Calculated properties

1. Ag3AuCd8Ti4 in I4/mmm, #139: PBEsol calculated band gap E_g 0.00 eV
2. Cd8S3SeTe4 in C2, #5, same cell size and shape as Hg8SeS3Te4: HSE06 calculated band gap E_g 1.49 eV
3. La2Zn17 in R-3m, #166: LDA calculated band gap E_g 0.00 eV
4. Cu2O4SnZn in P1, #1: revM11 calculated band gap E_g 7.76 eV
5. AsBi2Zr3 in Cmcm, #63: r2SCAN+SOC calculated band gap E_g 0.00 eV
6. AgO6Sr2W in C2/m, #12, +1.2% strain applied along the [001] axis: TM calculated band gap E_g 0.00 eV
7. CsY2TlTe4 in P-6m2, +2.4% biaxial strain in the (0001) plane, other dimensions held: GLLB-SC calculated band gap E_g 2.49 eV
8. Br2O6Sb4Sr in I4/mmm, #139, -0.75% (001) biaxial strain: HSE06+D3 calculated band gap E_g 1.26 eV
9. CrGa in Pm-3m, +1.6% uniaxial strain along [111], other dimensions held: AM05 calculated band gap E_g 0.00 eV
10. BiLaNdO2 in P4/mmm, #123: HSE03 calculated band gap E_g 0.00 eV
11. Cd4Mg3S2Te6Zn in Cm, #8, [010], [100] shear strain component = +4.5%: HSE06 calculated band gap E_g 1.75 eV
12. GePdTi in Pnma, #62, -1.5% (100) biaxial strain: r²SCAN calculated band gap E_g 0.00 eV
13. Cr4Mg in I4/m, #87: HSEsol+SOC calculated band gap E_g 0.00 eV
14. Li2MgS4Si in P1, #1: HSE06 calculated band gap E_g 3.39 eV
15. HfMoS2Te2 in P3m1, #156: HSE03 calculated band gap E_g 0.00 eV
16. ceria (CeO2) in Fm-3m: HSEsol calculated band gap E_g 3.70 eV; vs lab value: band gap 3.25 eV (fluorite, powder, diffuse reflectance)
17. GePbPt2Sr in P4/nmm, #129: LDA calculated band gap E_g 0.00 eV
18. FePd9Ti2 in P4/mmm, #123: HSE12s calculated band gap E_g 0.00 eV
19. BaGe6Pt2Sr in Amm2, #38: HSEsol calculated band gap E_g 0.00 eV
20. Mg2Hg2ZnTe5 in R3m: HSE06 calculated band gap E_g 0.91 eV
21. K2MnGeF6 in R-3: PBEsol+DMFT calculated band gap E_g 5.16 eV
22. AsCaIZn in R-3m, #166, [1-100], [0001] shear strain component = +3.6%: rev-vdW-DF2 calculated band gap E_g 0.54 eV
23. Cd2SSe3Sn in Cm, #8, +3.6% strain applied along the [001] axis: PBEsol+D3(BJ) calculated band gap E_g 1.20 eV
24. Au2CCa4NRh2 in I4/mmm, #139, same cell size and shape as Sr4Rh2Au2CN: r²SCAN calculated band gap E_g 0.00 eV